Calculated properties

[HSE06@PBE] hexagonal cadmium sulfide(11-20) slab, film 8.3 angstroms in thickness: computed smallest valence-to-conduction band gap at the same k-point = 2.802 eV; vs observed: bulk CdS (wurtzite, P63mc): band gap = 2.42 eV (at Γ)
[HSE06@PBE] hafnium oxide, (001)-oriented film, thickness of about 10 Å, with substitution of the outermost O by S: computed smallest valence-to-conduction band gap at the same k-point = 4.020 eV
[WC] orthorhombic ordered Si₀.₅Sn₀.₅(100) slab (space group Ama2, #40), hydrogen-terminated film, 8.4 Å thick: computed smallest valence-to-conduction band gap at the same k-point = 1.059 eV
[PBE+rVV10L] delafossite CuRhO₂(11-20) slab, film 9.2 angstroms in thickness (remark: doubtful: the gap is so narrow that the bands may be crossed or inverted): computed smallest valence-to-conduction band gap at the same k-point = 0.096 eV
[PBE0@PBE] MgCdSe2 (space group I-42d), (110) surface, 8.5 Å film: computed smallest valence-to-conduction band gap at the same k-point = 3.623 eV
[PBE+D3(BJ)] beta-GaSe (space group P63/mmc), sheet, 2 layers: computed smallest valence-to-conduction band gap at the same k-point = 1.571 eV; vs observed: bulk GaSe (P63/mmc): smallest direct gap = 1.97 eV (powder, diffuse reflectance)
[PBE] rhombohedral ordered NaCl₀.₅Br₀.₅ (space group R-3m, #166): computed smallest valence-to-conduction band gap at the same k-point = 4.565 eV
[PBE] trigonal In₂AlP₂As(11-20) slab (space group P3m1, #156), film 4.2 angstroms in thickness: computed smallest valence-to-conduction band gap at the same k-point = 1.997 eV
[r²SCAN] In4GaSb5 (space group I-4m2), (100) surface, 7.0 Å film: computed smallest valence-to-conduction band gap at the same k-point = 0.487 eV; vs observed: bulk Ga0.2In0.8Sb (alloy, F-43m): band gap = 0.23 eV (polycrystal, 300 K, electrical and optical)
[LDA] monoclinic SnPtS₄ (space group P2/m, #10): computed smallest valence-to-conduction band gap at the same k-point = 0.975 eV
[HSE06@PBE] rhombohedral ordered Mg₀.₅Zn₀.₅S(11-20) slab (space group R3m, #160), film 7.8 angstroms in thickness: computed smallest valence-to-conduction band gap at the same k-point = 3.993 eV
[LDA] monoclinic RbAgHfTe₃(010) slab (space group P2₁/m, #11), film 4.2 angstroms in thickness: computed smallest valence-to-conduction band gap at the same k-point = 1.361 eV
[HSE06@PBE] cubic lanthanum oxyfluoride (space group F-43m, #216): computed smallest valence-to-conduction band gap at the same k-point = 7.231 eV
[PBE+D3(BJ)] hexagonal Na₃I₂Br (space group P-6m2, #187): computed smallest valence-to-conduction band gap at the same k-point = 3.399 eV
[PBE] orthorhombic calcium hydride(010) slab, film 3.5 angstroms in thickness: computed smallest valence-to-conduction band gap at the same k-point = 3.501 eV
[HSE06] aluminum nitride(10-10) slab, film 8.1 angstroms in thickness: computed smallest valence-to-conduction band gap at the same k-point = 3.828 eV; vs observed: bulk AlN (2H, P63mc): band gap = 6.2 eV (300 K)
[HSE06@PBE] MgPbO2 (space group P4mm), sheet, 1 layer: computed smallest valence-to-conduction band gap at the same k-point = 4.258 eV
[HSE06@PBE] BiAlO3 (space group C2/m), (001) surface, 13.5 Å film: computed smallest valence-to-conduction band gap at the same k-point = 2.900 eV
[HSE06@PBE] In3Ga2P3As2 (space group Cm), (010) surface, 8.3 Å film: computed smallest valence-to-conduction band gap at the same k-point = 1.776 eV
[PBE] HfSn2Se6 (space group C2/m), sheet, 2 layers: computed smallest valence-to-conduction band gap at the same k-point = 0.819 eV
[PBE] chalcopyrite In₀.₅Ga₀.₅P: computed smallest valence-to-conduction band gap at the same k-point = 1.188 eV; vs observed: In0.5Ga0.5P (alloy, F-43m): band gap = 1.92 eV (298 K, totally disordered alloy, near 1:1 Ga:In)
[PBE] rhombohedral KYS₂ (space group R-3m, #166): computed smallest valence-to-conduction band gap at the same k-point = 3.047 eV
[PBE0@PBE] CsCl-type cesium iodide(110) slab, film 12.7 angstroms in thickness: computed smallest valence-to-conduction band gap at the same k-point = 5.158 eV; vs observed: CsI (B2 (CsCl type), Pm-3m): band gap = 6.4 eV (at zero pressure)
[HSE06@PBE] alpha-LiSiNO(100) slab, film 5.2 angstroms in thickness: computed smallest valence-to-conduction band gap at the same k-point = 4.808 eV